{"formula": "La2CuZn", "sg": "No. 160", "xc": "PET-OMat-S (machine-learned potential)", "remark": "doubtful: it includes the strain energy of another functional's geometry", "formation energy from the elements [eV atom⁻¹]": -0.18}
{"formula": "NiRh2Ga3", "sg": "No. 123", "xc": "MS1", "formation energy from the elements [eV atom⁻¹]": -0.62}
{"formula": "Heusler Co2MnGa", "sg": "No. 225", "xc": "DFT-r2SCAN", "formation energy from the elements [eV atom⁻¹]": -0.25, "experiment": "formation enthalpy = -120 kJ/mol (powder, 298 K, high-temperature direct synthesis calorimetry)"}
{"formula": "Ta2Al3Si", "sg": "Fmmm", "xc": "PET-MAD-S 1.6 (machine-learned potential)", "formation energy from the elements [eV atom⁻¹]": -0.01}
{"formula": "AuCu4Ag", "sg": "No. 216", "xc": "TM", "formation energy from the elements [eV atom⁻¹]": 0.03}
{"formula": "Ga5N2As2Sb", "sg": "No. 160", "xc": "DFT-PBEsol", "formation energy from the elements [eV atom⁻¹]": 0.00}
{"formula": "Mg4GeSe5", "sg": "No. 87", "xc": "DFT-HSE06", "formation energy from the elements [eV atom⁻¹]": -1.14}
{"formula": "Sc2Ag3", "sg": "No. 139", "xc": "DFT (LDA)", "formation energy from the elements [eV atom⁻¹]": -0.33}
{"formula": "VWO5", "sg": "P4/n", "xc": "DFT-PBEsol", "remark": "doubtful: it includes the strain energy of another functional's geometry", "formation energy from the elements [eV atom⁻¹]": -2.27}
{"formula": "ordered K0.5Na0.5AuSe", "sg": "No. 38", "xc": "vdW-DF", "formation energy from the elements [eV atom⁻¹]": -0.72}
{"formula": "LiIrSe2", "sg": "No. 166", "xc": "RPA@r2SCAN", "formation energy from the elements [eV atom⁻¹]": -0.67}
{"formula": "Sr2Au3Si", "sg": "No. 25", "xc": "rMS-RPBEl", "formation energy from the elements [eV atom⁻¹]": -0.65}
{"formula": "BaIr", "sg": "No. 194", "xc": "DFT (LDA)", "formation energy from the elements [eV atom⁻¹]": -0.15}
{"formula": "In3BP4", "sg": "No. 115", "xc": "MS0", "formation energy from the elements [eV atom⁻¹]": 0.00}
{"formula": "Sr2ScAg3", "sg": "No. 123", "xc": "mBEEF", "formation energy from the elements [eV atom⁻¹]": -0.29}
{"formula": "ZnNi2Ga", "sg": "No. 123", "xc": "DFT-PBEsol", "formation energy from the elements [eV atom⁻¹]": -0.35}